{"compound": "UPd₅Al₂", "space_group": "I4/mmm", "method": "r2SCAN meta-GGA", "elastic shear modulus [GPa]": 52, "Young modulus [GPa]": 140}
{"compound": "LiRu₃Al₄", "space_group": "Pmmm", "method": "r2SCAN meta-GGA", "enthalpy of formation [eV/atom]": -0.64}
{"compound": "RbAlSiO4", "space_group": "Pnma", "system": "no spin", "method": "r2SCAN meta-GGA", "enthalpy of formation [eV/atom]": -3.02}
{"compound": "TiTaC2", "space_group": "R-3m", "method": "r²SCAN+rVV10", "net spin moment [Bohr magnetons per atom]": 0.00}
{"compound": "KZr₂Te₄", "space_group": "R-3m", "method": "r²SCAN+rVV10", "net spin moment [Bohr magnetons per atom]": 0.00}
{"compound": "CsCeS₂", "space_group": "R-3m", "method": "r2SCAN meta-GGA", "elastic shear modulus [GPa]": 22, "Young modulus [GPa]": 56}
{"compound": "La₂Ni₃Zn", "space_group": "R-3m", "method": "r2SCAN meta-GGA", "enthalpy of formation [eV/atom]": -0.22}
{"compound": "CoGa₄Al", "space_group": "I4/mcm", "method": "r2SCAN meta-GGA", "average energy of a set of vacancies [eV]": 0.82}
{"compound": "LiNi₃O₄", "space_group": "C2/m", "method": "r²SCAN+U", "bulk elastic modulus [GPa]": 179}
{"compound": "Dy₅Hg₂Sn", "space_group": "I4/mcm", "system": "(100)-oriented surface", "method": "r2SCAN meta-GGA", "work function Φ [eV]": 3.30}
{"compound": "SrPd₂Ga₂", "space_group": "P4/nmm", "system": "(103)-oriented surface", "method": "r2SCAN meta-GGA", "work function Φ [eV]": 3.68}
{"compound": "NiSi₃P₄", "space_group": "I-42m", "system": "neutral Va_{Ni}", "method": "r2SCAN meta-GGA", "change in total cell magnetization due to one vacancy [μ_B]": 0.00}
{"compound": "orthorhombic gadolinium chromite", "method": "r2SCAN meta-GGA", "O vacancy formation energy E_vac at the surface [eV]": 4.58}
{"compound": "Sc₆TeO₁₂", "space_group": "R-3", "method": "HSE06 hybrid DFT", "HSE06 Fermi surface complexity factor for electrons": 0.9, "HSE06 electron effective mass along the lightest direction [m0]": 1.51, "effective mass m* of electrons along the axis of largest mass from the HSE06 hybrid functional [m0]": 5.43, "minimum vertical separation between the two lowest conduction bands near the CBM (HSE06) [eV]": 0.93, "assured Nv*K* for electrons (HSE06)": 0.9, "assured DOS mass md* for electrons from HSE06 [m0]": 1.92}
{"compound": "LiCaSb", "space_group": "F-43m", "method": "HSE06 hybrid DFT", "computed band gap [eV]": 1.27}
{"compound": "ordered Si₂Te₀.₅S₀.₅", "space_group": "P2₁/m", "system": "ISPIN = 1", "method": "r²SCAN+rVV10", "computed band gap [eV]": 0.00}
{"compound": "Ti₂NiB₂", "space_group": "P4/mbm", "method": "r2SCAN meta-GGA", "net spin moment [Bohr magnetons per atom]": 0.00}
{"compound": "ordered Mg₀.₂Zn₀.₈S", "space_group": "P3m1", "method": "r2SCAN meta-GGA", "conduction-band density of states effective mass [m0]": 0.21, "valence-band DOS effective mass [m0]": 1.84, "closest approach in energy of the next band to the lowest conduction band in the vicinity of the CBM [eV]": 0.16, "smallest principal value of the conduction-band effective mass tensor [m0]": 0.22, "m*e along the heaviest axis [m0]": 0.23, "energy separation between the CBM and the opposite-spin conduction band edge [eV]": 0.00}
{"compound": "Ruddlesden-Popper strontium orthotitanate", "method": "an optimally tuned hybrid (PBE-based)", "tuned short-range exact-exchange admixture [%]": 23.4, "mean-square spread of the Wannier orbital chosen for optimal tuning [Å²]": 1.35}
{"compound": "Sr₇Zr(BO₃)₆", "space_group": "R-3", "method": "r2SCAN meta-GGA", "elastic shear modulus [GPa]": 38, "Young modulus [GPa]": 89}
{"compound": "Ir₃Zn", "space_group": "P6₃/mmc", "method": "r2SCAN meta-GGA", "average volume per atom [Å3/atom]": 14.1}
{"compound": "MgAl2O4 spinel", "space_group": "Fd-3m", "method": "DFT-LDA", "average volume per atom [Å3/atom]": 9.2, "measured": "volume = 9.87 Å³/atom (diffraction)"}
{"compound": "monoclinic zirconia", "space_group": "P2₁/c", "method": "G₀W₀@r²SCAN, before the exciton", "computed QP gap Eg (G₀W₀, no e–h interaction) [eV]": 5.57}
{"compound": "Ag₂CdSnTe₄", "space_group": "I-4", "system": "(100)-oriented surface, slab: large", "method": "the study of adsorption in HSE06 (starting from r²SCAN's structures)", "adsorption energy E_ads of CO calculated with the HSE06 hybrid functional [eV]": -0.24}
{"compound": "CsBiF6", "space_group": "R-3", "method": "r²SCAN+rVV10", "enthalpy of formation [eV/atom]": -2.45}
{"compound": "Ti₂NbO₆", "space_group": "P-31m", "method": "r2SCAN meta-GGA", "enthalpy of formation [eV/atom]": -3.10}
{"compound": "Mn₉FeCo₈Al₁₈", "space_group": "C2/m", "method": "r2SCAN meta-GGA", "elastic shear modulus [GPa]": 93, "Young modulus [GPa]": 222}
{"compound": "Nb₇Rh", "space_group": "R-3m", "system": "(11-20)-oriented surface", "method": "r2SCAN meta-GGA", "r2SCAN-calculated energy of nondissociative adsorption of N₂ [eV]": -3.03}
{"compound": "scheelite-type SrZnF₄", "system": "(123)-oriented surface", "method": "r2SCAN meta-GGA", "remark": "perhaps lowered by a distortion", "surface formation energy [J/m²]": 0.58}
{"compound": "Zr₅In₃Si", "space_group": "P6₃/mcm", "system": "(11-20)-oriented surface", "method": "r²SCAN+rVV10", "work function Φ [eV]": 4.24}
{"compound": "β-Ge3N4", "space_group": "P63/m", "method": "r2SCAN meta-GGA", "clamped-ion permittivity ε∞ computed with the r2SCAN functional": 4.77}
{"compound": "La₂Ni₂₁B₆", "space_group": "Fm-3m", "method": "r2SCAN meta-GGA", "maximum local magnetic moment [μ_B]": 0.41, "magnetization [T]": 0.04, "magnitude of the spin polarisation P at the Fermi energy [%]": 10, "energy of the lowest non-ferromagnetic order relative to the ferromagnetic state [meV per magnetic atom]": 5.7}